DFT results

## Hf2VRh9 (P-3m1)
r²SCAN results
ΔH<sub>f</sub>: -0.65 eV atom⁻¹

## Ti2RuAl3 (P3m1)
vdW-DF-C09 results
atomic volume: 15.9 Å^3/atom

## LiZnBO<sub>3</sub> (P-1)
r²SCAN+D3(BJ)-ATM results
m<sub>e</sub>*: 0.52 m0

## V<sub>2</sub>PdSi<sub>2</sub> (Immm)
PET-OMAD-S (machine-learned potential) results
ΔH<sub>f</sub>: -0.48 eV atom⁻¹

## SnPb<sub>2</sub>SSe<sub>2</sub> (P-3m1)
PBEsol results
atomic volume: 26.8 Å^3/atom

## Ni<sub>3</sub>Au<sub>3</sub>Ag<sub>2</sub> (Fmm2)
AM05 results
remark: doubtful: it includes the strain energy of another functional's geometry
ΔH<sub>f</sub>: 0.16 eV atom⁻¹

## Be<sub>2</sub>Zn<sub>3</sub>S<sub>4</sub>Se (I-4m2)
HSE06 results
m<sub>e</sub>*: 0.26 m0

## TaZr<sub>2</sub>TiN<sub>4</sub> (Cmmm)
MACE-MPA-0 (machine-learned potential) results
lowest zone-center optical phonon frequency (negative if imaginary): -50.97 cm-1

## RbSnSb (R3m)
r²SCAN results
unit cell dimension a: 4.431 Å
cell length c: 20.83 Å
mass density: 4.584 g/cc
⟨d<sub>NN</sub>⟩: 3.197 Å

## rhombohedral potassium niobate, ε<sub>biax</sub> = -1% in the (0001) plane
r²SCAN results
remark: without LO-TO splitting
highest Γ-point phonon frequency: 600 cm-1
measured: unstrained KNbO3 (R3m): highest zone-centre phonon 600 cm⁻¹ (A1(TO) frequency)

## wurtzite cadmium telluride (P6<sub>3</sub>mc), ε<sub>biax</sub> = +1% in the (11-20) plane
r²SCAN results
E<sub>strained</sub> − E<sub>unstrained</sub>: 1.349 meV per atom
mean biaxial stress (tension positive): 0.617 GPa

## CsNS<sub>3</sub> (R3m)
PET-MAD-S 1.6 (machine-learned potential) results
ΔH<sub>f</sub>: -0.13 eV atom⁻¹

## In<sub>4</sub>Al<sub>2</sub>AsSb<sub>5</sub> (P3m1)
r²SCAN results
remark: without LO-TO splitting
highest Γ-point phonon frequency: 318 cm-1

## Mg<sub>3</sub>Ir<sub>2</sub>PtIn<sub>3</sub> (P-62m)
SevenNet-l3i5 (machine-learned potential) results
atomic volume: 18.0 Å^3/atom

## Si3GeSn2 (I-4m2)
PET-OMAD-S (machine-learned potential) results
arithmetic mean of the Voigt and Reuss shear moduli: 32.95 GPa
modulus of elasticity (Hill average): 84.09 GPa
elastic modulus C<sub>11</sub>: 112.4 GPa
elastic modulus C<sub>12</sub>: 28.39 GPa
elastic modulus C<sub>13</sub>: 46.95 GPa
elastic modulus C<sub>33</sub>: 93.52 GPa

## TiMo<sub>3</sub> (Immm)
r²SCAN results
electron-phonon coupling strength λ: 0.320
electronic mean free path at room temperature: 11.09 nm